Computed values

Within r²SCAN, In7Sb2 [P-31m] is found to have a mean atomic volume of 26.9 A^3/atom.
Within MACE-MPA-0 (machine-learned potential), Ti2V3Ni [R-3m] is found to have a lowest zone-center optical phonon frequency (negative if imaginary) of 86.17 cm^-1.
CdCu2O3 [Pmmn] was studied in r²SCAN, where its density of electronic states g(E) within roughly 0.4 eV on either side of the Fermi level equals 0.284 states/eV per atom and its highest Γ-point phonon frequency of the simulation cell equals 580.6 cm^-1.
NaPN2 [Fd-3m] was studied in BLYP (remark: doubtful: it includes the strain energy of another functional's geometry), where its heat of formation equals -0.30 eV/atom.
Within HSEsol, dititanium nitride [P-3m1] is found to have a mean atomic volume of 11.9 A^3/atom. Experimentally, Ti2N (I41/amd) has a volume of 12.58 Å³/atom (diffraction).
KInH2 [Cmcm] was studied in LDA, where its mean atomic volume equals 19.5 A^3/atom.
Cs2LiAlCl6 [Fm-3m] was studied in evGW0@r2SCAN, where its theoretical energy band gap equals 7.18 eV.
MgCd2S2Se [I-4m2] (biaxial ε_∥ = +1.6%, (001) plane) was studied in PBEsol, where its lowest zone-center optical phonon frequency (negative if imaginary) equals 46.61 cm^-1, its direction-averaged lattice contribution to the thermal conductivity at 300 K equals 6.963 W m-1 K-1, its κ_lat ⊥ c at 300 K equals 7.792 W m-1 K-1 and its mean phonon thermal conductivity κ_ph at 300 K, excluding phonon-isotope scattering equals 7.130 W m-1 K-1.
ScIn3Bi2O4 [Amm2] was studied in PBEsol, where its mean atomic volume equals 18.5 A^3/atom.
NiSi [Pmmn] (+2.25% shear strain between [001] and [010]) was studied in HSE06, where its lowest zone-center optical phonon frequency (negative if imaginary) equals 188.0 cm^-1.
Within PBEsol+D3, LiAg3I4 [I-42m] is found to have a heat of formation of -0.64 eV/atom.
Sr2LaNbO6 [C2/m] was studied in r²SCAN, where its directionally averaged hole effective mass (harmonic mean) equals 3.111 mₑ and its highest Γ-point phonon frequency of the simulation cell equals 758.4 cm^-1.
Within PBEsol+DMFT, MoGeO2 [C2/m] (constrained to the MoSnO2 lattice) is found to have a largest persistent d-electron local moment in the paramagnet of 2.022 μ_B and a largest equal-time local magnetic moment of any d shell of 2.430 μ_B.
Li2MgTiSe4 [P2/m] was studied in PET-OMAD-S+D3(BJ) (machine-learned potential), where its Hill-averaged shear modulus G_H equals 34.35 GPa, its Young's modulus (Voigt–Reuss–Hill average) equals 84.73 GPa, its ν_H equals 0.233, its polycrystalline longitudinal sound velocity equals 4.596 km s⁻¹, its isotropic aggregate V_S equals 2.711 km s⁻¹ and its Debye temperature (elastic) equals 342.2 K.
Within LDA, TiGe [Imm2] (constrained to the SnGe lattice) is found to have a net magnetization of 0.55 μ_B/atom.
SrZn2AlSi [Imm2] was studied in PET-OMat-S (machine-learned potential) (remark: without LO-TO splitting), where its top zone-centre optical mode equals 318 cm^-1.
Rb2Pt [Fm-3m] was studied in LDA, where its directionally averaged hole effective mass (harmonic mean) equals 4.220 mₑ, its Hill-averaged shear modulus G_H equals 7.39 GPa, its Young's modulus (Voigt–Reuss–Hill average) equals 19.67 GPa, its elastic stiffness coefficient c11 equals 32.30 GPa and its elastic stiffness coefficient c12 equals 12.88 GPa.
YPSe4 [P-1] (under 1 GPa) was studied in HSE06+D3, where its theoretical energy band gap equals 2.03 eV.
Within PET-MAD-S 1.6 (machine-learned potential), In4Al3P4Sb3 [R3m] (remark: without LO-TO splitting) is found to have a top zone-centre optical mode of 443 cm^-1.
Within PBEsol, VMn3Ga2C2 [P3m1] is found to have a bulk elastic modulus of 193 GPa.
Within PBEsol+SOC, HfPd5 [Cmmm] is found to have a theoretical energy band gap of 0.00 eV.
Within LDA, BaCa3Ge8 [R32] (-1.5% uniaxial strain along [0001]) is found to have a mean atomic volume of 23.4 A^3/atom.
Within r²SCAN, 8H-silicon carbide (+3% axial strain in the [1-100] direction) is found to have an a of 3.144 Å, a length of lattice vector c of 20.09 Å, a volumetric mass density of 3.152 g cm⁻³, an average nearest-neighbor distance of 1.891 Å, a minimum first-shell coordination distance d_min of Si of 1.889 Å and a d_max from Si to its first coordination shell of 1.922 Å. As measured, unstrained SiC (6H, P63mc) has a density of 3.22 g/cm³ (ceramic, 298 K, hot-pressed SiC-N grade, minor sintering additives, about 0.6 wt% O). As measured, unstrained SiC (8H, P63mc) has a = 3.079, c = 20.147 Å.
Within PBEsol, Zr2InN [P63/mmc] is found to have a mean atomic volume of 17.0 A^3/atom.
Within vdW-DF-C09, LuLaC2 [R-3m] (constrained to the LuLaO2 lattice) (remark: doubtful) is found to have an average v_F of 2.634 10⁵ m/s.
ZrCuGaAl [Pmmm] was studied in LDA, where its mean atomic volume equals 15.4 A^3/atom.
Within HSE06, ordered Rb0.5K0.25Na0.25AuSe0.5S0.5 [Imm2] is found to have an average distance between Na and its 13 nearest neighbours of 3.719 Å.
Within PBEsol, HfZrSnSe5Te [Cm] (remark: doubtful: it includes the strain energy of another functional's geometry) is found to have a heat of formation of -0.91 eV/atom.
Within PET-OMAD-S (machine-learned potential), AlGaS2Te [Cc] is found to have an isotropic aggregate V_S of 2.275 km s⁻¹ and a Debye temperature (elastic) of 256.1 K.
Within r²SCAN, YZr2N3 [I4/mmm] (biaxial ε_∥ = -1%, (001) plane) (remark: without LO-TO splitting) is found to have a top zone-centre optical mode of 501 cm^-1.
Within r²SCAN, Sc2CuAgSn2S6 [Cm] (-1% axial strain in the [100] direction) is found to have a d_max from Cu to its first coordination shell of 2.369 Å and an avg. transverse strain ε_T of 0.176 %.
Cu2ZnICl3 [Cm] was studied in DD-r2SCANH+SOC, where its theoretical energy band gap equals 3.99 eV.